DFT results

Within PET-MAD-S 1.6 (machine-learned potential), K<sub>9</sub>Te<sub>3</sub>HF<sub>2</sub> (space group P-3m1, trigonal) is found to have a V/N of 29.1 Å3/atom.
The (10-10) surface of NiAs-type NiTe (space group P63/mmc) (6.9 Å film) was studied in PBEsol, where its surface energy σ equals 0.57 J m-2.
La<sub>5</sub>Ca<sub>3</sub>Sr<sub>6</sub> (space group Pm, monoclinic) was studied in MS2, where its calculated electronic band gap equals 0.00 eV.
Within HSE06@PBE, a (11-20) slab of InBPSb (space group P3m1, trigonal) (t<sub>film</sub> = 5.9 Å) is found to have a calculated min. direct gap of 1.164 eV.
Within PBE, a neutral Cu vacancy (16-fold site) in ZrCu5 (space group F-43m) (24-atom cell, Zr-rich) (remark: doubtful: it includes the strain energy of another functional's geometry) is found to have a formation enthalpy of 1.98 eV.
Within PBEsol, a (110) slab of NaCl-type tin monoselenide (t<sub>film</sub> = 6.4 Å) is found to have a WF of 4.14 eV. In experiments on SnSe (Pnma), the work function is 3.9 eV.
A 2D sheet of InSb<sub>3</sub>SeS<sub>2</sub>Te<sub>3</sub> was studied in PBE, where its nearest-neighbor distance averaged over all atoms equals 2.778 Å, its thickness between the outermost atoms equals 7.258 Å, its lattice parameter a equals 4.157 Å, its b equals 7.163 Å, its avg. distance from Se to its 3 NNs equals 2.962 Å and its avg. distance from S to its 3 NNs equals 2.681 Å.
A neutral Zr vacancy (VZr) in zirconium diselenide (space group Pca2<sub>1</sub>, orthorhombic) (in the selenium-rich limit, using a cell of 24 atoms) was studied in PBE (remark: doubtful: it includes the strain energy of another functional's geometry), where its formation enthalpy equals 1.88 eV.
A (110) slab of Pb<sub>5</sub>SSe<sub>4</sub> (space group I4/mmm, tetragonal) (t<sub>film</sub> = 6.1 Å) was studied in PW91, where its calculated electronic band gap equals 1.33 eV.
Within r²SCAN+D3(BJ), ZnSnSe<sub>2</sub> (space group R3m, rhombohedral) is found to have a calculated largest spacing between adjacent energy levels near the Fermi level of 0.658 eV and a calculated E<sub>gap</sub> (HOMO-LUMO) of 0.658 eV.
WIn<sub>3</sub>Al<sub>3</sub>O<sub>12</sub> (space group R3, rhombohedral) was studied in MACE-MPA-0+D3(BJ) (machine-learned potential), where its max. Γ phonon freq. (computed cell) equals 857.6 cm-1 and its energy relative to the composition-weighted average of Al<sub>6</sub>WO<sub>12</sub> and In<sub>6</sub>WO<sub>12</sub> in their R-3 forms equals 66.44 meV/atom.
Within HSE06, a (110) slab of B1 sodium bromide (t<sub>film</sub> = 6.4 Å) is found to have a calculated min. direct gap of 4.521 eV. In experiments on bulk NaBr (NaCl structure, Fm-3m), the band gap is 7.5 eV (approximate value).
A (100) slab of CdPbS<sub>2</sub> (space group Pmn2<sub>1</sub>, orthorhombic) (t<sub>film</sub> = 3.9 Å) was studied in PBEsol, where its calculated min. direct gap equals 1.359 eV.
A (11-20) slab of ZnCdS<sub>2</sub> (space group R3m, rhombohedral) (t<sub>film</sub> = 11.8 Å) was studied in r2SCAN, where its nearest-neighbor distance averaged over all atoms equals 2.354 Å, its vertical distance between the film's topmost and bottommost nuclei equals 10.64 Å and its shortest nearest-neighbor distance equals 2.259 Å.
Within PET-OMat-S (machine-learned potential), PbCoMn (space group P6<sub>3</sub>/mmc, hexagonal) is found to have a V/N of 16.0 Å3/atom.
A (010) slab of SnSiO<sub>4</sub> (space group Cmmm, orthorhombic) (t<sub>film</sub> = 15.9 Å) was studied in PBE, where its valence band maximum below the vacuum level equals 7.05 eV.
A neutral Ba vacancy (VBa) in MoCaBa<sub>2</sub>O<sub>6</sub> (space group I4/m, tetragonal) (periodic cell with 30 atoms) was studied in HSE06, where its calculated largest spacing between adjacent energy levels near the Fermi level equals 1.714 eV, its calculated E<sub>gap</sub> (HOMO-LUMO) equals 1.472 eV, its total magnetization of the cell equals 2 μB and its largest single-site spin moment (m<sub>max</sub>) equals 0.706 μB.
The neutral F interstitial (F<sub>i</sub>) in Y<sub>3</sub>Sc<sub>4</sub>N<sub>7</sub> (space group C2/m, monoclinic) (42-site supercell, all Δμ = 0 relative to the elemental phases) was studied in PBEsol, where its formation enthalpy equals -0.52 eV.
Within HSE06@PBE, the (100) surface of B3As2Sb (space group Imm2) (6.9 Å film) is found to have a calculated min. direct gap of 1.375 eV.
Within PBE, a (10-10) slab of TaBaS<sub>3</sub> (space group P6<sub>3</sub>/mmc, hexagonal) (t<sub>film</sub> = 5.9 Å) (remark: doubtful) is found to have a near-Fermi-level density of states (DOS, window half-width ≈ 0.2 eV) of 0.308 states/eV per atom.
Within PBEsol, rutile GeO2 (space group P42/mnm) is found to have a calculated largest spacing between adjacent energy levels near the Fermi level of 1.560 eV and a calculated E<sub>gap</sub> (HOMO-LUMO) of 1.560 eV. In experiments on GeO2 (P42/mnm), the band gap is 4.6 eV (rutile, single crystal, spectroscopic ellipsometry).
PdZnAl4 (space group I222) (under -1.2% of biaxial strain in the (100) plane) was studied in PBE, where its near-Fermi-level density of states (DOS, window half-width ≈ 0.4 eV) equals 0.349 states/eV per atom.
Within r2SCAN, a neutral Mo vacancy in MoPt2 (space group Immm) (27-atom cell) is found to have a near-Fermi-level density of states (DOS, window half-width ≈ 0.4 eV) of 0.640 states/eV per atom.
Within PBEsol, a vanadium-for-Zr substitution (site 1 of 2) in Ti<sub>2</sub>Zr<sub>2</sub>NbHfN<sub>6</sub> (space group Pm, monoclinic) (substitution level 1/4) is found to have a near-Fermi-level density of states (DOS, window half-width ≈ 0.4 eV) of 0.437 states/eV per atom and a spin polarisation near the Fermi level of 2.67 %.